Ge4SSe3 (Pm), +3.6% biaxial strain in the (001) plane by LDA -> hole mass (harmonic mean over directions) 0.684 m_e
PdTa2S5Se, 2D sheet, uniaxial Δa/a0 = +1%, with a the shortest lattice vector by PW91 (remark: doubtful) -> work function 5.56 eV
monoclinic SnTiMoSe6 (#8) by GGA-PBEsol (remark: doubtful: it includes the strain energy of another functional's geometry) -> energy of formation -0.61 eV/atom
Pb3ZnTe4 (R-3m), at 6 GPa by CHGNet 0.3.0 (machine-learned potential) -> volume 28.8 Å³/atom
TlTe (I4/mcm) by TPSS (remark: doubtful: it includes the strain energy of another functional's geometry) -> energy of formation -0.25 eV/atom; vs experimental value: formation enthalpy -45 kJ/mol (at 298 K, by electromotive force measurements)
monoclinic Au3Cu5O4 (#5) by GGA-PBEsol -> density 9.456 g/cm³, mean distance to the nearest neighbour 1.882 Å, lattice constant a 6.019 Å, lattice constant b 6.349 Å, lattice constant c 8.947 Å, β of the conventional cell 92.33 °
tetragonal Mg5S3Se2 (#119) by GGA-PBEsol -> calculated smallest direct gap 2.779 eV
monoclinic Ni3PdSi4 (#6), uniaxially strained by +2.4% along [010] by GGA-PBE -> density of states within about 0.2 eV of the Fermi level 0.267 states/eV per atom
wurtzite aluminum nitride, (0001) in-plane biaxial strain of +2% by MACE-MPA-0 (machine-learned potential) -> energy relative to the unstrained cell 10.84 meV/atom, mean in-plane stress, positive in tension 7.918 GPa
hexagonal titanium diboride, (11-20) in-plane biaxial strain of -3% by revPBE -> density of states within about 0.2 eV of the Fermi level 0.112 states/eV per atom
BiSb3Se2Te4, 2D sheet, uniaxial ΔL/L0 = -0.8% along the in-plane direction orthogonal to a shortest lattice vector by HSE -> ionization energy 5.17 eV
Y3AlIn2N6 (P31m) by GGA-PBEsol -> density 5.394 g/cm³, mean distance to the nearest neighbour 2.068 Å, lattice constant a 6.290 Å, lattice constant c 5.457 Å, mean distance from the Y site to its 4 nearest neighbours 2.214 Å
monoclinic Ga4P3F3 (#5) by GGA-PBE -> mean electron mass 0.13 m_e
orthorhombic TaWC2 (#25), (001) in-plane biaxial strain of -1% by r²SCAN -> density of states within about 0.2 eV of the Fermi level 0.586 states/eV per atom, mean Fermi velocity 3.780 10⁵ m/s, energy relative to the unstrained cell 5.190 meV/atom, mean in-plane stress, positive in tension -7.857 GPa
RhCo11 (Pmm2), at 15 GPa by GGA-PBEsol -> net moment 1.43 μB/atom
orthorhombic Hf3ZrO8 (#38), +1.6% strain along [100], no Poisson relaxation by r2SCAN+rVV10 (remark: doubtful) -> hole mass (harmonic mean over directions) 1.671 m_e